We ran HSE06+D3 on indium monotelluride in R-3m and found that its volume is 36.6 Å³ per atom. Measurements on InTe (Fm-3m) find a volume of 29.22 Å³/atom (diffraction). When Cu₂AlBS₄ in I-4 is calculated with r2SCAN meta-GGA, the volume is 16.2 Å³ per atom. When NbRuCo in P6₃/mmc is calculated with r2SCAN meta-GGA, the volume is 13.6 Å³ per atom. We ran GGA-PBEsol on AlInGe₂O₇ in Imma and found that its volume is 9.9 Å³ per atom.